* LaMgBi2 (I4/mmm, No. 139): SevenNet-0 (machine-learned potential) volume 30.0 Å³/atom
* AlB2N3 (P-3m1, No. 164): LDA volume 10.3 Å³/atom
* Ru2Rh4Ni5 (P-1, No. 2): MACE-MPA-0 (machine-learned potential) volume 12.8 Å³/atom
* Na4Ag2I5Cl (C2/m, No. 12): SevenNet-l3i5 (machine-learned potential) volume 31.9 Å³/atom
* Hf2ZrNbO8 (C2/m, No. 12): SevenNet-l3i5 (machine-learned potential) volume 12.8 Å³/atom
* Zn5Se4Te (P3m1, No. 156): SevenNet-l3i5 (machine-learned potential) volume 24.9 Å³/atom
* Sr2Ca3Ir2 (C2/m, No. 12): r2SCAN volume 29.3 Å³/atom
* Hf3GeN (Cmcm): PBEsol volume 15.8 Å³/atom
* MoTiSn2Se8 (C2/m, No. 12): PET-OMat-S (machine-learned potential) volume 26.4 Å³/atom
* CuSnF6 (P-31c, No. 163): r2SCAN+rVV10 volume 12.3 Å³/atom [experimental value: CuSnF6 (R-3): volume = 13.12 Å³/atom (diffraction)]
* ScZn4As2 (P42/mnm, No. 136): PBEsol volume 17.4 Å³/atom
* Sr9Cd4Bi9 (Pbam, No. 55), -1% biaxial strain in the (010) plane: HSE06 volume 34.7 Å³/atom
* Ga2InAs3 (Cmc21, No. 36): r2SCAN volume 24.6 Å³/atom
* Bi3SbSe2Te4 (Pm, No. 6), -2% biaxial strain in the (010) plane: r2SCAN+D3(BJ) volume 31.5 Å³/atom
* Cu2SrSe2 (P-3m1): WC volume 20.3 Å³/atom
* tantalum phosphide (I41md, No. 109), +0.8% uniaxial strain along [110]: HISS+SOC volume 15.5 Å³/atom